Simulation summary

Compound  Symmetry  Case  Functional  Result  experiment
VSnBr$_{4}$  P2/m  Sn-119 Moessbauer spectrometry  r2SCAN+rVV10  isomer shift against CaSnO3 or SnO2 (Sn) 4.25 mm/s; quadrupole splitting (Sn) 0.31 mm/s; field gradient Vzz (Sn) -3.45 ×10²¹ V/m²; field gradient's asymmetry (Sn) 0.74  -
LaCa$_{2}$SbO$_{6}$  Pc  -  r²SCAN  bulk modulus 135 GPa  -
CsBiF4  Cmcm  -  r²SCAN  electron density of states mass 3.5 m_e; effective density of conduction states at 300 K 1.7e+20 per cm³; distance to the next conduction band 0.00 eV; hole mass 0.84 m_e; hole density of states mass 1.9 m_e; effective density of valence states at 300 K 6.8e+19 per cm³  -
SnZn$_{2}$Rh$_{4}$Mg  R-3m  -  r²SCAN  electrons per atom (filled shells, Rh 4d) 8.7; band centre from the Fermi level (filled shells, Rh 4d) -2.18 eV; electrons per atom (filled shells, Zn 3d) 10; band centre from the Fermi level (filled shells, Zn 3d) -6.91 eV; electrons per atom (filled shells, Sn 5s) 1.3; band centre from the Fermi level (filled shells, Sn 5s) -8.46 eV  -
Co$_{9}$FeNb$_{2}$  P4/mmm  -  r²SCAN  magnetic moment 1.03 μB/atom  -
InAu$_{2}$Pd$_{8}$  C2/m  -  r²SCAN  nearest neighbours (Pd–Pd) 2.77 Å; nearest neighbours (Pd–In) 2.78 Å; nearest neighbours (Pd–Au) 2.79 Å  -
Au$_{2}$Ho$_{7}$Te$_{2}$  C2/m  -  r²SCAN  volume 27.2 Å³/atom  volume 26.95 Å³/atom (273 K, diffraction)
molybdenum(IV) sulfide  P-6m2  -  r2SCAN+rVV10  electron density of states mass 3.2 m_e; effective density of conduction states at 300 K 1.4e+20 per cm³; distance to the next conduction band 0.00 eV; hole mass 0.92 m_e; hole density of states mass 0.86 m_e; effective density of valence states at 300 K 2e+19 per cm³  MoS2 (2H, P63/mmc): hole mass 0.8 m_e (in the basal plane, 20 K, ARPES)
AgRhLa$_{2}$C  P4/mmm  -  r²SCAN  field gradient Vzz (Ag) -3.32 ×10²¹ V/m²; field gradient's asymmetry (Ag) 0.00; field gradient Vzz (C) -3.02 ×10²¹ V/m²; field gradient's asymmetry (C) 0.00  -
Ti$_{4}$GeC$_{2}$Bi  P-6m2  -  r²SCAN  formation energy -0.72 eV/atom  -
ScBiS$_{2}$  R-3m  -  r²SCAN  interband ε2 (3 eV) 11; interband ε2 (5 eV) 6.6  -
Fe$_{2}$TaTi  Fm-3m  -  r²SCAN  mean Bader basin volume (Ti) 9.6 Å³; mean Bader basin volume (Ta) 15.2 Å³; mean Bader basin volume (Fe) 15.1 Å³  -